Computed values

Formula  Symmetry  System  measured  Theory  Remark  Result
rhombohedral ordered Ga0.5Al0.5As0.5Sb0.5 (11-20)  #160  4.2 Å slab  -  DFT (PBE)  -  calculated band gap 1.50 eV
CdZnTe2  R3m  (11-20) surface, 4.4 Å film  -  DFT (PBE)  -  calculated smallest direct gap 2.527 eV
MnPtSb  -  slab cut parallel to the (110) plane, ca. 11 Å thick, outermost manganese exchanged for rhenium  -  r2SCAN+rVV10  -  magnetic moment 1.13 μB/atom
HfZrBr8  P2  neutral Br interstitial, 30-atom cell  -  AM05  -  net spin moment of the cell 1 μB; largest spin moment on one atom 0.333 μB
rhombohedral ordered InSe0.5S0.5  #160  isolated sheet, N = 3 layers  -  PET-MAD-S 1.6+D3(BJ) (machine-learned potential)  -  cleavage energy 0.30 J/m2
trigonal NbO6Ta2 (10-10)  #164  6.3 Å slab  -  DFT (r2SCAN)  -  surface energy 0.67 J/m2
rhombohedral LiSbO3 (lithium metaantimonate)  #148  (11-20) slab, 10.4 Å slab  -  hybrid DFT (HSE06)  -  calculated band gap 3.93 eV
tetragonal BiO2Y2 (100)  #139  3.9 Å slab  -  DFT (r2SCAN)  -  surface energy 0.94 J/m2
ilmenite-type magnesium metastannate (11-20)  -  7.9 Å slab  -  DFT-LDA  -  electron affinity 5.69 eV
Si5Ge2Sn3  R3m  -  -  DFT (PBEsol)  -  density of states within about 0.4 eV of the Fermi level 0.089 states/eV per atom
trigonal ordered PtS0.4Se1.6  #164  neutral platinum self-interstitial, calculated in a cell of 45 atoms  -  PBE+D3(BJ)  -  largest shift of a host atom 0.362 Å
PtPdSe2S2  Pc  sheet, 2 layers  -  rev-vdW-DF2  -  mean distance to the nearest neighbour 2.305 Å; height between the outermost atoms 5.229 Å; mean spacing of the layers 3.751 Å
B4 magnesium monoxide (10-10)  -  8.6 Å slab  MgO (Fm-3m): surface energy = 1.2 J/m² (single crystal, solid-vapour)  DFT (PBEsol)  -  surface energy 1.40 J/m2
orthorhombic ZnSiO3 (zinc metasilicate)  #44  chlorine at the oxygen position (site 4 of 4), substituted fraction x = 1/18  -  DFT-LDA  -  calculated widest gap near the Fermi level 1.871 eV; calculated gap between filled and empty levels 0.000 eV
triclinic NaLiH8N6C6O8  #1  -  -  PBE+D3(BJ)  doubtful  electron effective mass 4.49 m_e
HfZrTiN3  P3m1  -  -  optB88-vdW  -  density of states within about 0.4 eV of the Fermi level 0.348 states/eV per atom
tetragonal Fe2HfW (110)  #123  4.2 Å slab  -  DFT (PBEsol)  doubtful  density of states within about 0.2 eV of the Fermi level 0.865 states/eV per atom
orthorhombic Fe2NiPt (110)  #47  8.5 Å slab  -  DFT (PBE)  -  density of states within about 0.2 eV of the Fermi level 0.827 states/eV per atom; spin polarisation near the Fermi level -58.66 %; largest spin moment on one atom 2.931 μB
corundum-type diindium trioxide  #167  -  optical gap = 3.7 eV (corundum (α))  PBE+D3  -  calculated widest gap near the Fermi level 1.113 eV; calculated gap between filled and empty levels 1.113 eV
orthorhombic Cu2O3Sr (100)  #65  3.9 Å slab  -  DFT (r2SCAN)  -  ionization potential 4.47 eV
rhombohedral H4HfV  #166  neutral vanadium vacancy defect, relative to the pure elements, supercell of 24 atoms  -  DFT (PBE)  -  formation energy 0.97 eV
orthorhombic HInO2 (100)  #31  6.7 Å slab  -  DFT (PBE)  -  surface energy 1.01 J/m2
MnP-type tungsten monophosphide (100)  -  11.4 Å slab  -  vdW-DF-C09  -  density of states within about 0.2 eV of the Fermi level 0.458 states/eV per atom
trigonal Cu5S4Te2Zn  #156  -  -  PBE+D3(BJ)  -  lattice constant a 3.789 Å; lattice constant c 18.66 Å
TiO2(B)  C2/m  (110) surface, 3.6 Å film  TiO2 (P42/mnm): ionisation energy = 8.2 eV ((110) face)  DFT (PBE)  -  ionization potential 7.51 eV
ScIn3N4  Pm  -  -  LAK  -  calculated widest gap near the Fermi level 1.335 eV; calculated gap between filled and empty levels 1.335 eV
trigonal Cd2MgTe3 (11-20)  #156  4.7 Å slab  -  DFT-LDA  doubtful: it includes the strain energy of another functional's geometry  surface energy 0.35 J/m2
HfTiO4  P21  neutral O vacancy (site 1 of 4), 24-atom cell, from the pure elements  -  DFT (PBEsol)  -  formation energy 5.74 eV
monoclinic ordered Hf0.5Zr0.5SSe  #8  isolated sheet, N = 2 layers  -  MACE-MPA-0+D3(BJ) (machine-learned potential)  -  cleavage energy 0.44 J/m2
Th2S3-type Ti2O3  Pnma  (100) surface, 3.9 Å film  -  LDA+U  doubtful: it includes the strain energy of another functional's geometry  surface energy 1.80 J/m2
orthorhombic GeO4Ti (010)  #65  16.1 Å slab  -  DFT (PBEsol)  -  calculated band gap 1.08 eV
SiAs (silicon monoarsenide)  -  isolated sheet  -  hybrid DFT (HSE06)  -  electron affinity 3.45 eV